First-principles data

tetragonal hafnia, uniaxial strain ε = -2% along [001] by PBEsol => cell parameter a 3.573 angstrom, c-axis length 5.041 angstrom, D_calc 10.86 g/cm3, mean nearest-neighbour (NN) spacing 2.076 angstrom, shortest Hf–neighbor distance in the first coordination shell 2.076 angstrom, distance from Hf to its farthest first-shell neighbor 2.309 angstrom [experiment: unstrained HfO2 (phase not stated): density = 10.2 g/cm³]
GaAl2N3 (Cm), -3.6% uniaxial strain along [100] by PBE => cell parameter a 11.16 angstrom, b 3.183 angstrom, c-axis length 7.535 angstrom, D_calc 4.249 g/cm3, mean nearest-neighbour (NN) spacing 1.899 angstrom, shortest Al–neighbor distance in the first coordination shell 1.880 angstrom
Zn3S2Se (Cc), -0.8% uniaxial strain along [100] by LDA => cell parameter a 6.528 angstrom, b 11.44 angstrom, c-axis length 6.571 angstrom, D_calc 4.857 g/cm3, mean nearest-neighbour (NN) spacing 2.303 angstrom, shortest Zn–neighbor distance in the first coordination shell 2.281 angstrom
Pt3PdGeSi3 (Pm) by r2SCAN => cell parameter a 5.660 angstrom, b 3.599 angstrom, c-axis length 6.041 angstrom, D_calc 11.45 g/cm3, mean nearest-neighbour (NN) spacing 2.430 angstrom, β (conventional cell) 90.11 degrees
Ga1 N2 Sc1 (No. 156), under 3 GPa pressure by PBE => cell parameter a 3.373 angstrom, c-axis length 5.262 angstrom, D_calc 4.569 g/cm3, mean nearest-neighbour (NN) spacing 1.995 angstrom
C1 Ge1 Si2 (No. 6), biaxial ε∥ = -2.25%, (001) plane by PBEsol => cell parameter a 6.072 angstrom, b 3.326 angstrom, c-axis length 8.544 angstrom, D_calc 4.065 g/cm3, mean nearest-neighbour (NN) spacing 2.011 angstrom, shortest C–neighbor distance in the first coordination shell 1.879 angstrom
Ag1 Au1 Br2 (No. 166) by r2SCAN => cell parameter a 4.108 angstrom, c-axis length 19.74 angstrom, D_calc 8.022 g/cm3, mean nearest-neighbour (NN) spacing 2.885 angstrom
C5 Ti8 (No. 166) by PBE => cell parameter a 6.134 angstrom, c-axis length 14.87 angstrom, D_calc 4.554 g/cm3, mean nearest-neighbour (NN) spacing 2.116 angstrom, shortest C–neighbor distance in the first coordination shell 2.106 angstrom, distance from C to its farthest first-shell neighbor 2.166 angstrom [experiment: a = 6.115, c = 14.9 Å (trigonal ordered)]
scrutinyite (lead dioxide), biaxial ε∥ = -1%, (100) plane by PBEsol => cell parameter a 5.127 angstrom, b 5.870 angstrom, c-axis length 5.426 angstrom, D_calc 9.731 g/cm3, mean nearest-neighbour (NN) spacing 2.140 angstrom, shortest Pb–neighbor distance in the first coordination shell 2.140 angstrom [experiment: PbO2 (Pbcn): a = 4.948, b = 5.951, c = 5.497 Å (diffraction, on the paper's own axes); unstrained PbO2 (α, Pbcn): density = 9530 kg/m³]
westerveldite (iron arsenide) by PBE => cell parameter a 5.469 angstrom, b 3.276 angstrom, c-axis length 6.046 angstrom, D_calc 8.019 g/cm3, mean nearest-neighbour (NN) spacing 2.337 angstrom [experiment: a = 5.456, b = 3.328, c = 6.031 Å (4 K, neutron powder diffraction, on the paper's own axes), density = 7.83 g/cm³]
Ge3 Pb1 Si2 (No. 21) by PBE => cell parameter a 5.838 angstrom, b 17.53 angstrom, c-axis length 5.890 angstrom, D_calc 5.303 g/cm3, mean nearest-neighbour (NN) spacing 2.495 angstrom, shortest Pb–neighbor distance in the first coordination shell 2.693 angstrom
La1 O6 Ti2 Y1 (No. 123) by PBE => cell parameter a 3.922 angstrom, c-axis length 7.832 angstrom, D_calc 5.783 g/cm3, mean nearest-neighbour (NN) spacing 2.112 angstrom
Ta2O5 (tantala) (No. 65), biaxial ε∥ = +1.6%, (001) plane by PBEsol => cell parameter a 3.901 angstrom, b 13.22 angstrom, c-axis length 3.853 angstrom, D_calc 7.388 g/cm3, mean nearest-neighbour (NN) spacing 1.954 angstrom, shortest Ta–neighbor distance in the first coordination shell 1.927 angstrom [experiment: unstrained Ta2O5 (rhombic): density = 8.2 g/cm³]
hcp Mg (P63/mmc) by PBEsol => cell parameter a 3.169 angstrom, c-axis length 5.171 angstrom, D_calc 1.795 g/cm3, mean nearest-neighbour (NN) spacing 3.167 angstrom, shortest Mg–neighbor distance in the first coordination shell 3.167 angstrom, distance from Mg to its farthest first-shell neighbor 3.169 angstrom [experiment: a = 3.209, c = 5.209 Å (hcp), density = 1.74 g/cm³ (hex)]
Ca1 In4 La3 (No. 107) by PBEsol => cell parameter a 7.173 angstrom, c-axis length 8.921 angstrom, D_calc 6.628 g/cm3, mean nearest-neighbour (NN) spacing 3.216 angstrom
Al4 In1 N6 Sc1 (No. 8), biaxial ε∥ = -3%, (001) plane by PBE => cell parameter a 5.491 angstrom, b 9.551 angstrom, c-axis length 5.268 angstrom, D_calc 4.228 g/cm3, mean nearest-neighbour (NN) spacing 1.913 angstrom, shortest N–neighbor distance in the first coordination shell 1.871 angstrom
La2 Nb1 O8 Ta1 (No. 5), biaxial ε∥ = -0.75%, (100) plane by r2SCAN => cell parameter a 7.267 angstrom, b 11.41 angstrom, c-axis length 5.140 angstrom, D_calc 6.851 g/cm3, mean nearest-neighbour (NN) spacing 1.982 angstrom, shortest Ta–neighbor distance in the first coordination shell 1.870 angstrom
Co2 Hf1 (No. 227) by PBEsol => cell parameter a 6.788 angstrom, D_calc 12.59 g/cm3, mean nearest-neighbour (NN) spacing 2.538 angstrom, shortest Co–neighbor distance in the first coordination shell 2.400 angstrom, distance from Co to its farthest first-shell neighbor 2.400 angstrom [experiment: a = 6.918 Å (C15 Cu2Mg type)]
C54 titanium disilicide (No. 70), biaxial ε∥ = +2.25%, (001) plane by PBE => cell parameter a 4.910 angstrom, b 8.448 angstrom, c-axis length 8.507 angstrom, D_calc 3.917 g/cm3, mean nearest-neighbour (NN) spacing 2.549 angstrom, shortest Ti–neighbor distance in the first coordination shell 2.561 angstrom [experiment: TiSi2 (Fddd): a = 4.8, b = 8.27, c = 8.55 Å (quoted from Rosenkranz and Frommeyer, on the paper's own axes); unstrained TiSi2 (Fddd): density = 4.043 g/cm³]
Fe1 O7 Sb1 Y2 (No. 74) by PBE+U => cell parameter a 7.243 angstrom, b 7.371 angstrom, c-axis length 10.30 angstrom
Bi1 In1 Ni2 O6 (No. 146) by PBEsol => cell parameter a 5.319 angstrom, c-axis length 13.15 angstrom, D_calc 8.305 g/cm3, mean nearest-neighbour (NN) spacing 1.995 angstrom
Cu1 Ge2 Sr1 Zn1 (No. 119), biaxial ε∥ = +0.75%, (001) plane by PBEsol => cell parameter a 4.247 angstrom, c-axis length 10.42 angstrom, D_calc 6.394 g/cm3, mean nearest-neighbour (NN) spacing 2.661 angstrom, shortest Cu–neighbor distance in the first coordination shell 2.512 angstrom, distance from Cu to its farthest first-shell neighbor 2.512 angstrom
Na5Cl4Br (R-3m), -1.2% biaxial strain in the (0001) plane by PBEsol => cell parameter a 3.954 angstrom, c-axis length 49.54 angstrom, D_calc 2.501 g/cm3, mean nearest-neighbour (NN) spacing 2.807 angstrom, shortest Na–neighbor distance in the first coordination shell 2.797 angstrom, distance from Na to its farthest first-shell neighbor 2.903 angstrom
Ba2ZrTiO6 (Pmm2), at 2 GPa by PBEsol => cell parameter a 4.087 angstrom, b 8.081 angstrom, c-axis length 4.138 angstrom, D_calc 6.193 g/cm3, mean nearest-neighbour (NN) spacing 2.134 angstrom, shortest Ti–neighbor distance in the first coordination shell 1.829 angstrom
Ga1 In1 (No. 221) by PBEsol => cell parameter a 3.529 angstrom, D_calc 6.974 g/cm3, mean nearest-neighbour (NN) spacing 3.056 angstrom, shortest interatomic distance involving Ga 3.056 angstrom
Hg2Zn2SeTe3 (Pm), +1% biaxial strain in the (001) plane by PBE => cell parameter a 7.798 angstrom, b 4.493 angstrom, c-axis length 14.72 angstrom, D_calc 6.498 g/cm3, mean nearest-neighbour (NN) spacing 2.671 angstrom, shortest Zn–neighbor distance in the first coordination shell 2.483 angstrom
AuAg2PdIn (R3m) by r2SCAN => cell parameter a 3.028 angstrom, c-axis length 33.86 angstrom, D_calc 11.75 g/cm3, mean nearest-neighbour (NN) spacing 2.815 angstrom, shortest Au–neighbor distance in the first coordination shell 2.890 angstrom, distance from Au to its farthest first-shell neighbor 3.028 angstrom
Ga1 In5 N6 (No. 156), uniaxial strain ε = +2.4% along [0001] by PBEsol => cell parameter a 3.457 angstrom, c-axis length 17.37 angstrom, D_calc 6.723 g/cm3, mean nearest-neighbour (NN) spacing 2.107 angstrom, shortest N–neighbor distance in the first coordination shell 1.946 angstrom, distance from N to its farthest first-shell neighbor 2.201 angstrom
Nd2 Ni1 O4 (No. 139), biaxial ε∥ = -2%, (110) plane by PBEsol => cell parameter a 3.814 angstrom, c-axis length 11.62 angstrom, D_calc 8.079 g/cm3, mean nearest-neighbour (NN) spacing 2.112 angstrom, shortest Ni–neighbor distance in the first coordination shell 1.907 angstrom, distance from Ni to its farthest first-shell neighbor 1.907 angstrom [experiment: unstrained Nd2 Ni1 O4 (K2MgF4 type, I4/mmm): a = 3.81, c = 12.31 Å]
SC16 gallium arsenide, biaxial ε∥ = -1.5%, (111) plane by LDA => cell parameter a 6.844 angstrom, D_calc 5.997 g/cm3, mean nearest-neighbour (NN) spacing 2.411 angstrom, shortest As–neighbor distance in the first coordination shell 2.409 angstrom, distance from As to its farthest first-shell neighbor 2.475 angstrom, strain component in the direction normal to (111) 0.949 % [experiment: unstrained GaAs (zincblende, F-43m): density = 5.316 g/cm³ (300 K)]
Hf1 O6 Pb2 Ti1 (No. 225) by PBEsol => cell parameter a 8.041 angstrom, D_calc 9.412 g/cm3, mean nearest-neighbour (NN) spacing 2.143 angstrom
Al10 Cu1 Ta1 (No. 148), uniaxial strain ε = -1% along [0001] by PBEsol => cell parameter a 4.998 angstrom, c-axis length 26.08 angstrom, D_calc 4.541 g/cm3, mean nearest-neighbour (NN) spacing 2.703 angstrom, shortest Ta–neighbor distance in the first coordination shell 2.754 angstrom, distance from Ta to its farthest first-shell neighbor 2.886 angstrom